Q: What does HSE06 give for Pb9(ClO4)2F16 (R-3)?
A: The computed E_g^dir is 6.18 eV, the computed band gap in the presence of spin-orbit coupling is 5.77 eV and the computed lowest direct bandgap including spin-orbit interaction is 5.83 eV.

Task: estimate the HSE06 result for C22H12N6NiS4 (P-1).
Answer: computed E_g^dir 0.44 eV

Task: estimate the HSE06 result for Ca3ZnMnO6 (R-3c).
Answer: computed E_g^dir 4.33 eV

Task: estimate the HSE06 result for Y3O2F5 (Pnma).
Answer: computed E_g^dir 7.54 eV and computed band gap in the presence of spin-orbit coupling 7.54 eV

Task: estimate the HSE06 result for PbH3SBr3 (Cm).
Answer: computed E_g^dir 3.72 eV, computed band gap in the presence of spin-orbit coupling 2.74 eV and computed lowest direct bandgap including spin-orbit interaction 2.93 eV

Q: What does r²SCAN give for Mo2O4(P2O7) (Pnma)?
A: The computed E_g^dir is 3.17 eV.

Task: estimate the GW (G₀W₀@HSE06) result for Ag6GeO4(SO4) (I4_1/amd).
Answer: computed E_g^dir 1.53 eV, QP weight at the VBM 0.77 and quasiparticle residue at the bottom of the conduction band 0.81

Q: What does HSE06 give for NaCaTaS4 (P2_1/m)?
A: The computed E_g^dir is 3.25 eV, the computed band gap in the presence of spin-orbit coupling is 3.13 eV and the computed lowest direct bandgap including spin-orbit interaction is 3.25 eV.

Q: What does r²SCAN+rVV10 give for C16H14N2O3S (P-1)?
A: The computed E_g^dir is 2.79 eV.

Task: estimate the HSE06 result for Cs2Am(AsO4)2 (I4_1/amd).
Answer: computed E_g^dir 2.01 eV

Q: What does r²SCAN+U give for Cs3SrV2F9 (P-3m1)?
A: The computed E_g^dir is 3.41 eV.

Q: What does HSE06 give for C6H10CuLi2O11 (P-1)?
A: The computed E_g^dir is 4.83 eV.

Task: estimate the HSE06 result for Li2MgHfO4 (I-4m2).
Answer: computed E_g^dir 5.46 eV, computed band gap in the presence of spin-orbit coupling 5.25 eV and computed lowest direct bandgap including spin-orbit interaction 5.43 eV

Task: estimate the HSE06 result for Tl3CrU2S6 (C2/m).
Answer: computed E_g^dir 0.44 eV

Q: What does HSE06 give for YZnInS3 (Cmcm)?
A: The computed E_g^dir is 2.69 eV and the computed band gap in the presence of spin-orbit coupling is 2.57 eV.

Q: What does HSE06 give for CsPu2F6 (C2/m)?
A: The computed E_g^dir is 0.47 eV.

Q: What does GW (G₀W₀@r²SCAN) give for α-SrMnO3 (P6_3/mmc)?
A: The computed E_g^dir is 3.69 eV, the computed band gap in the presence of spin-orbit coupling is 3.56 eV, the QP weight at the VBM is 0.70 and the quasiparticle residue at the bottom of the conduction band is 0.71.
Experiment gives SrMnO3 (4H hexagonal perovskite, P63/mmc) a band gap of 2.5 eV (film, UV-Vis transmission).

Task: estimate the GW (G₀W₀@r²SCAN) result for As2TeSe2 (C2/m).
Answer: computed E_g^dir 1.15 eV, QP weight at the VBM 0.76, quasiparticle residue at the bottom of the conduction band 0.77, computed band gap in the presence of spin-orbit coupling 0.97 eV and computed lowest direct bandgap including spin-orbit interaction 1.10 eV
In experiments on As2TeSe2 (amorphous), the optical gap is 1.0 eV (298 K, photon energy where absorption coefficient is about 8 cm-1, optical transmission).

Task: estimate the HSE06 result for LiTl4AcO8 (R3m).
Answer: computed E_g^dir 0.50 eV, computed band gap in the presence of spin-orbit coupling 0.35 eV and computed lowest direct bandgap including spin-orbit interaction 0.49 eV

Q: What does GW (G₀W₀@r²SCAN) give for Sr2CaO3 (P-3m1)?
A: The computed E_g^dir is 6.01 eV, the QP weight at the VBM is 0.77, the quasiparticle residue at the bottom of the conduction band is 0.85, the computed band gap in the presence of spin-orbit coupling is 5.77 eV and the computed lowest direct bandgap including spin-orbit interaction is 5.99 eV.

Task: estimate the HSE06 result for Na3TcF8 (Pm-3m).
Answer: computed E_g^dir 4.24 eV

Q: What does HSE06 give for Al2O3 (C2/c)?
A: The computed E_g^dir is 6.80 eV and the computed band gap in the presence of spin-orbit coupling is 6.81 eV.
Experimentally, Al2O3 (hR10, R-3c) has a band gap of 8.7 eV (ceramic, >99% purity). Experimentally, Al2O3 (α (sapphire), R-3c) has a band gap of 8.8 eV.

Q: What does HSE06 give for La2ZnHfO6 (R-3)?
A: The computed E_g^dir is 5.98 eV, the computed band gap in the presence of spin-orbit coupling is 5.93 eV and the computed lowest direct bandgap including spin-orbit interaction is 5.95 eV.

Task: estimate the HSE06 result for SrBiBS4 (P2_1/m).
Answer: computed E_g^dir 2.58 eV, computed band gap in the presence of spin-orbit coupling 2.02 eV and computed lowest direct bandgap including spin-orbit interaction 2.15 eV